CsNa2Fe3(P2O7)2Cl (C2/c): calculated and measured properties

Volume. In the lab it is 13.21 Å³/atom (273 K, diffraction). Calculations give 13.23 Å³/atom with r2SCAN+U.